First-principles data

1. wurtzite AlP (P63mc): r2SCAN meta-GGA density ρ 2.34 g/cm^3, E_hull (compound itself excluded from the hull) 5 meV/atom, cohesive energy of the solid 4.23 eV per atom; vs lab value: AlP (F-43m): cohesive energy 4.26 eV per atom; AlP (cubic, F-43m): density 2.4 g/cm³ (300 K)
2. Sn2Sr3O7 (Cmc21, orthorhombic): r2SCAN meta-GGA bulk modulus B0 137 GPa
3. W2Si3As3Se4 (P-6, hexagonal): r2SCAN+rVV10 total magnetic moment per atom 0.00 μB per atom
4. AlZn2BiAg2Te2O12 (I41/acd, tetragonal): r2SCAN meta-GGA bulk modulus B0 125 GPa
5. Mo2Cs3N5 (R-3c, rhombohedral): HSE06 hybrid DFT average volume per atom 23.4 Å^3/atom
6. MgZnS2 (Pna21): HSE06 hybrid DFT computed direct gap Eg^dir 3.97 eV, density ρ 2.99 g/cm^3, E_hull (compound itself excluded from the hull) 14 meV/atom
7. Tc2CrC2(10-10) surface (P63/mmc, hexagonal), nonmagnetic calculation: r2SCAN meta-GGA WF 4.82 eV
8. Mg3Cd5SbN (P3m1): r2SCAN meta-GGA heat of formation -0.33 eV per atom
9. famatinite-type Ga3InN4, temperature: 300: r2SCAN meta-GGA lattice thermal conductivity along the c axis at 300 K (BTE, r2SCAN) 81.84 W/(m K); vs lab value: In0.25Ga0.75N (alloy, P63mc): thermal conductivity 2.8 W/(m K) (film, 608 nm, 295 K, time-domain thermoreflectance)
10. ZrCa6O8 (Fm-3m, cubic): r2SCAN meta-GGA modulus of rigidity (G) 73 GPa, tensile modulus 179 GPa
11. HfCa4N4 (P-1, triclinic): r2SCAN, averaged at 300 K, over all directions mean hole effective mass mh* 2.74 m_e
12. Mn3CdSeS3 (P3m1, trigonal), temperature: 300: Boltzmann equation in r2SCAN mean fractional phonon linewidth ⟨Γ/ω⟩ at T = 300 K from r²SCAN 2.4 %, wave-like tunneling fraction of the lattice thermal conductivity at 300 K from the Boltzmann transport equation with r2SCAN 2.82 %
13. Sc2TeO6 (P42/mnm), temperature: 300: Boltzmann equation in PET-MAD, on a structure that the potential relaxed and DFT didn't relative weight of the Wigner coherence term in κ_lat at 300 K (BTE with an ML interatomic potential) 2.44 %, fractional four-phonon scattering rate Γ4/Γ_tot of heat-carrying phonons at 300 K from the Boltzmann transport equation (BTE) using an ML interatomic potential 3.8 %, phonon MFP at 50% of cumulative κL at 300 K from the Boltzmann transport equation with an MLIP 55.2 nm, κ_lat (a axis, 300 K, MLIP-BTE) 17.92 W/(m K), lattice contribution to the thermal conductivity along b at 300 K (Boltzmann transport, ML interatomic potential) 17.92 W/(m K), lattice thermal conductivity along [001] at 300 K obtained by solving the BTE with MLIP force constants 17.31 W/(m K)
14. Zn2In (P63/mmc): r2SCAN meta-GGA heat of formation 0.07 eV per atom
15. Os4Re3Mo (P-6m2, hexagonal): r2SCAN meta-GGA bulk modulus B0 393 GPa
16. Y4BaLi2Te6 (R3m, rhombohedral): r2SCAN, for the best-conducting or the mean polarisation (remark: above a zero of ε1 at 1.82 eV that is too damped to count) lowest plasmon energy for the electric field along the most conductive direction or averaged over directions 14.25 eV